Calculated properties

Calculations on pyrite-type GeN2 in Pa-3, No. 205 (external pressure of 5 GPa) with DFT-PBEsol yield an atomic volume of 8 Å³ per atom.
With PET-OMAD-S (machine-learned potential), we obtain for orthorhombic ordered In0.2Ga0.4Al0.4Sb in Imm2, No. 44 a Θ_D (elastic) of 236.4 K.
Calculations on tetragonal Zr2VC2N in I4/mmm, No. 139 (same cell size and shape as Zr2TaC2N) with BEEF-vdW yield a D(E) averaged from about 0.2 eV below to about 0.2 eV above E_F of 0.541 states/eV per atom, a near-E_F spin polarization of 51.51 % and a maximum site-projected spin moment of 1.200 μB.
Calculations on rhombohedral LaIrH6 in R-3m, No. 166 (+1.2% (11-20) biaxial strain) with MACE-MPA-0 (machine-learned potential) yield an atomic volume of 10 Å³ per atom.
With PBEsol+D3, we obtain for Cd2Hg2SSe2Te in Amm2 a theoretical band gap E_g of 0.0 eV.
With DD-RSH-CAM, we obtain for orthorhombic HfSnO4 in Cmmm, No. 65 a theoretical band gap E_g of 5.3 eV.
With r²SCAN+rVV10, we obtain for hexagonal Ru5Ni in P-6m2, No. 187 (uniaxially strained by +2.4% along [1-100]) a theoretical band gap E_g of 0.0 eV.
With PET-MAD-S 1.6 (machine-learned potential), we obtain for tetragonal YInGa2N4 in I-4, No. 82 an atomic volume of 14 Å³ per atom.
With GFN1-xTB (tight binding), we obtain for rhombohedral ordered Sn0.4Si0.2Ge0.4 in R3m, No. 160 an atomic volume of 27 Å³ per atom.
With r²SCAN+SOC, we obtain for CaHfPt2Sn in I-4m2 an enthalpy of formation of -0.9 eV atom⁻¹.
With DFT-r2SCAN, we obtain for Rb3NaAuICl2 in Pm (+2.25% shear strain between [100] and [010]) (remark: without LO-TO splitting) a top zone-centre optical mode of 151 cm^-1.
With DFT-PBEsol, we obtain for Eu2Ag2Al in Immm a lowest zone-center optical phonon frequency (negative if imaginary) of 71.64 cm^-1.
Calculations on rhombohedral RbReCl6 in R-3, No. 148 (-0.5% (10-10) biaxial strain) with SevenNet-0 (machine-learned potential) (remark: without LO-TO splitting) yield a top zone-centre optical mode of 329 cm^-1.
Calculations on orthorhombic ordered Cd0.25Zn0.75Te in Pmm2, No. 25 with DFT-r2SCAN yield an a-axis length of 4.390 Å, a lattice constant b of 8.812 Å, a c-axis length of 6.230 Å, a mass density of 5.643 g/cc and a ⟨d_NN⟩ of 2.672 Å.
Experimentally, unstrained ZrC (Fm-3m) has a volume of 12.98 Å³/atom (298 K, diffraction). With rSCAN, we obtain for rock-salt ZrC in Fm-3m (+1% uniaxial strain along [111]) an atomic volume of 13 Å³ per atom.
With SG4, we obtain for Mg5ZnTe6 in P-31m a lowest zone-center optical phonon frequency (negative if imaginary) of 42.28 cm^-1.
With HISS, we obtain for trigonal Ga2NAs in P3m1, No. 156 (-0.5% (0001) biaxial strain) a D(E) averaged from about 0.2 eV below to about 0.2 eV above E_F of 0.069 states/eV per atom, an E_strained − E_unstrained of 0.623 meV/atom and a mean in-plane stress (negative in compression) of -1.206 GPa.
With DFT-r2SCAN, we obtain for monoclinic Ba2Bi2O5 in P2_1/c, No. 14 an atomic volume of 19 Å³ per atom.
Calculations on In2Ga2Sb3As in P3m1 with DFT-r2SCAN yield a D(E) averaged from about 0.2 eV below to about 0.2 eV above E_F of 0.060 states/eV per atom.
With rev-vdW-DF2, we obtain for CrB-type YGe in Cmcm an atomic volume of 23 Å³ per atom.
When MgPbF6 (R-3) is measured, the volume is 13.88 Å³/atom (diffraction). With DFT-r2SCAN, we obtain for rhombohedral MgPbF6 in R-3, No. 148 an atomic volume of 14 Å³ per atom.
Experiment gives In0.75Al0.25P (alloy, P63mc) a band gap of 2.05 eV (nanostructure, 300 K, cathodoluminescence). Calculations on tetragonal ordered In0.75Al0.25P in I-42m, No. 121 with DFT-r2SCAN yield a theoretical band gap E_g of 1.7 eV.
Calculations on orthorhombic LuMoN3 in Ama2, No. 40 with DFT-PBEsol yield a total (electronic + ionic) dielectric constant of 26.
Calculations on orthorhombic TiRh5 in Cmmm, No. 65 (uniaxially strained by -1% along [001]) with PET-MAD-S 1.6 (machine-learned potential) (remark: without LO-TO splitting) yield a top zone-centre optical mode of 244 cm^-1.
With r²SCAN+D4, we obtain for rhombohedral Na2Li2CaP2 in R-3m, No. 166 (uniaxially strained by -2.4% along [1-100]) a mean clamped-ion dielectric constant of 6.516 and a zero-frequency electronic refractive index (directional average) of 2.553.
Calculations on rhombohedral ordered Hg0.75Cd0.25Se in R3m, No. 160 with PET-OMat-S (machine-learned potential) yield a lowest zone-center optical phonon frequency (negative if imaginary) of 20.32 cm^-1.
Calculations on orthorhombic ordered Mg0.5Zn0.5S in Pna2_1, No. 33 (+1% biaxial (001) strain at constant perpendicular cell length) with HISS yield a theoretical band gap E_g of 4.4 eV.
In the lab, ZnSnP2 (I-42d) shows a formation enthalpy of -86.6 kJ/mol. With DFT (LDA), we obtain for chalcopyrite ZnSnP2 in I-42d, No. 122 an enthalpy of formation of -0.2 eV atom⁻¹.
With MS1, we obtain for tetragonal HfV2N in P4/nmm, No. 129 a D(E) averaged from about 0.2 eV below to about 0.2 eV above E_F of 0.781 states/eV per atom.
With r²SCAN+rVV10, we obtain for triclinic K4NiP2S8 in P-1, No. 2 an atomic volume of 25 Å³ per atom.
Calculations on rhombohedral MgHfP2 in R-3m, No. 166 with MS-B86bl yield a D(E) averaged from about 0.4 eV below to about 0.4 eV above E_F of 0.152 states/eV per atom.
With r²SCAN+D3(BJ)-ATM, we obtain for orthorhombic CaS3 in Aea2, No. 41 (-0.75% (001) biaxial strain) (remark: without LO-TO splitting) a top zone-centre optical mode of 497 cm^-1.